First-principles data

With HSE06, we obtain for triclinic Ba2Se3 (space group No. 2) a calculated band gap of 2.08 eV.

Calculations on ZrMoS4 (space group Pmmn) with vdW-DF2 yield a calculated band gap of 0.00 eV.

Calculations on NaAlHfPbO6 (space group R3) with evGW0@PBEsol yield a calculated band gap of 3.38 eV.

With M05-2X, we obtain for BaSrAg2P2 (space group P-3m1) (-3.6% biaxial strain in the (0001) plane, other dimensions held) a calculated band gap of 2.36 eV.

Calculations on HgZn5S5Se (space group P3m1) with HSE06 yield a calculated band gap of 1.87 eV.

Calculations on zinc-blende AlP (space group No. 216) (-1% uniaxial strain along [110]) with AM05 yield a calculated band gap of 1.44 eV. Measurements on unstrained AlP (F-43m) find a band gap of 2.45 eV (300 K, indirect).

With HSE06, we obtain for CaAuO2 (space group C2/m) a calculated band gap of 2.19 eV.

Calculations on tetragonal Zn2SiO4 (space group No. 121) with TM yield a calculated band gap of 2.61 eV. Experimentally, Zn2SiO4 (willemite, R-3) has a band gap of 5.4 eV.

Calculations on delafossite AgInO2 (-3% uniaxial strain along [11-20], other dimensions held) with PBEsol yield a calculated band gap of 0.27 eV. Experiment gives unstrained AgInO2 (3-layer polytype, R-3m) a band gap of 2.05 eV (powder, diffuse reflectance).

With r2SCAN, we obtain for tetragonal NaGaTe2 (space group No. 122) a calculated band gap of 1.98 eV.

Calculations on orthorhombic SrPdH4 (space group No. 71) (+1.5% shear strain between [001] and [100]) with HSE06 yield a calculated band gap of 2.34 eV.

With PBE0, we obtain for cubic CaSnO3 a calculated band gap of 3.89 eV. In experiments on CaSnO3 (orthorhombic perovskite, Pnma), the band gap is 4.4 eV.

With r2SCAN, we obtain for rhombohedral ScInGa2N4 (space group No. 166) (-2.4% biaxial strain in the (0001) plane) a calculated band gap of 1.72 eV.

With HSE06, we obtain for tetragonal BaRa2PbF8 (space group No. 123) a calculated band gap of 6.63 eV.

With rev-vdW-DF2, we obtain for rock-salt TaC (space group Fm-3m) (-1.6% biaxial strain in the (110) plane) a calculated band gap of 0.00 eV.

Calculations on tetragonal In4GeBi2S (space group No. 121) with PBEsol yield a calculated band gap of 0.00 eV.

With HSE06+D3(BJ), we obtain for trigonal Zr3S5Te (space group No. 156) (+3% uniaxial strain along [11-20]) a calculated band gap of 0.00 eV.

With WC, we obtain for monoclinic Mg3Zn3S2Se4 (space group No. 8) (+2% uniaxial strain along [010]) a calculated band gap of 2.00 eV.

With HSE06+D3(BJ), we obtain for BiSbSeTe2 (space group P2/m) a calculated band gap of 0.20 eV.

Calculations on β-NbNO (+1.5% biaxial strain in the (010) plane) with HSE06 yield a calculated band gap of 2.95 eV. Measurements on NbNO (P21/c) find a band gap of 2.1 eV (film).

Calculations on rhombohedral KMg2Cd2P3 (space group No. 166) with HSE06 yield a calculated band gap of 1.41 eV.

With HSE06, we obtain for orthorhombic Nb2Mo3Si (space group No. 65) a calculated band gap of 0.00 eV.

With DD-r2SCANH, we obtain for ZnTe (space group F-43m) (+4.5% shear strain between [001] and [110]) a calculated band gap of 2.32 eV. As measured, unstrained ZnTe (F-43m) has a band gap of 2.26 eV (298 K).

Calculations on ilmenite-type LiNbO3 (space group No. 148) with DD-r2SCANH yield a calculated band gap of 6.51 eV. As measured, LiNbO3 (trigonal, R3c) has a band gap of 4.2 eV (single crystal).

With PBEsol, we obtain for monoclinic ordered Rb1.25K0.75S (space group No. 6) a calculated band gap of 2.13 eV.

Calculations on BaSiS3 (space group C2/m) with HSE06 yield a calculated band gap of 3.92 eV.

With AM05, we obtain for monoclinic Ba2Ga2O5 (space group No. 12) (on the lattice of Ba2In2O5) a calculated band gap of 1.59 eV.

With PBEsol, we obtain for trigonal SrZrSeO6 (space group No. 149) (on the lattice of SrZrTeO6) a calculated band gap of 1.70 eV.

With rVV10, we obtain for CuAlSe2 (space group Pm) (at 0.5 GPa) (remark: doubtful) a calculated band gap of 0.76 eV. In the lab, CuAlSe2 (chalcopyrite, I-42d) at ambient pressure shows a band gap of 2.7 eV (direct).

Calculations on cubic WSe3 (space group No. 221) with HSE06 yield a calculated band gap of 0.00 eV.

With RS-DDH, we obtain for monoclinic HfZrPt2S8 (space group No. 12) a calculated band gap of 1.09 eV.

Calculations on orthorhombic Cu2HgSnSe2Te2 (space group No. 42) (+1% uniaxial strain along [010], other dimensions held) with HSE06 (remark: doubtful) yield a calculated band gap of 0.24 eV.